Calculated properties

In experiments on K2PtS2 (Immm), the volume is 23.82 Å³/atom (diffraction).
Q: What does DFT (PBEsol) give for K2PtS2 (space group Cmc21)?
A: The V/N is 24.3 A^3/atom.

In the lab, SnS0.8Se0.2 (alloy, orthorhombic, Pnma) shows a smallest direct gap of 1.2 eV (film, UV-Vis transmission).
Task: estimate the r2SCAN+SOC result for Sn5S4Se (space group I4/mmm) (on the lattice of Pb5S4Se) (remark: doubtful: the gap is so narrow that the bands may be crossed or inverted).
Answer: calculated band gap 0.05 eV